Simulation summary

crystal; space group; case; theory; remark; result; expt.
WMo3; P4/mmm; -; PET-MAD-S 1.6 (machine-learned potential); -; heat of formation 0.00 eV/atom; -
TaNbV2O10; Amm2; +3% biaxial strain in the (001) plane; PBE; -; atomic volume 16.6 A^3/atom; -
Ba3BAsO3; P63/mmc; -; r²SCAN+D3(BJ)-ATM; -; effective mass of electrons 0.89 m_e; -
K2WO4; C2/m; -0.8% biaxial strain in the (001) plane; PBEsol; -; atomic volume 17.9 A^3/atom; unstrained K2WO4 (C2/m): volume 18.36 Å³/atom (diffraction)
ordered In0.5Ga0.5N; P3m1; +2% biaxial strain in the (0001) plane, other dimensions held; PBEsol; -; calculated E_g (direct) 0.225 eV; In0.5Ga0.5N (alloy, wurtzite, P63mc): band gap 1.75 eV (film, 295 K, optical absorption)
ordered Sn0.125Si0.875; R3; at 1.5 GPa; GFN1-xTB (tight binding); -; atomic volume 20.2 A^3/atom; -
TiTaSi4 (titanium tantalum silicide); Pmma; -; r²SCAN; doubtful: it includes the strain energy of another functional's geometry; heat of formation -0.39 eV/atom; -
3C-SiC; F-43m; -2% biaxial strain in the (001) plane; MACE-MPA-0+D3(BJ) (machine-learned potential); -; wavenumber of the lowest-lying optical phonon at the Brillouin zone centre (negative if imaginary) 777.3 cm-1; -
InGa3P3Sb; Pmm2; -1.2% uniaxial strain along [100]; PBE; doubtful; near-Fermi-level density of states (DOS, window half-width ≈ 0.2 eV) 0.030 states/eV per atom; -
zinc-blende SiGe; F-43m; -; PBEsol; -; calculated E_g (direct) 1.548 eV; -
ordered Sn0.25Ge0.5625Si0.1875; Cm; -3% biaxial strain in the (100) plane, other dimensions held; PBE; -; "E(ε) − E(0) 22.36 meV per atom; direction-averaged in-plane stress σ_ip (positive for tension) -4.845 GPa"; -
YSc2In3N6 (yttrium scandium indium nitride); C2/m; +0.8% uniaxial strain along [010]; PBEsol; -; calculated E_g (direct) 0.405 eV; -
rock-salt ZnO; Fm-3m; +2% uniaxial strain along [110], other dimensions held; PBEsol; without LO-TO splitting; maximum zone-center phonon frequency (no LO-TO splitting) 240 cm-1; ZnO (P63mc): highest zone-centre phonon 552 cm⁻¹ (the silent B1 mode, at 10 K, by inelastic neutron scattering, on a single crystal)
In2GaAlP4 (indium gallium aluminum phosphide); P-4m2; -; LDA; -; calculated energy band gap 1.11 eV; Al0.25Ga0.25In0.5P (alloy, F-43m): band gap 2.25 eV (disordered alloy, at direct-indirect crossover composition)
KMgP (potassium magnesium phosphide); P4/nmm; -; PBE0@PBE; -; calculated E_g (direct) 3.212 eV; -
SnPtS4; P-3m1; +1.5% biaxial strain in the (0001) plane; rVV10; -; m_h* (harmonic average over directions) 1.045 m_e; -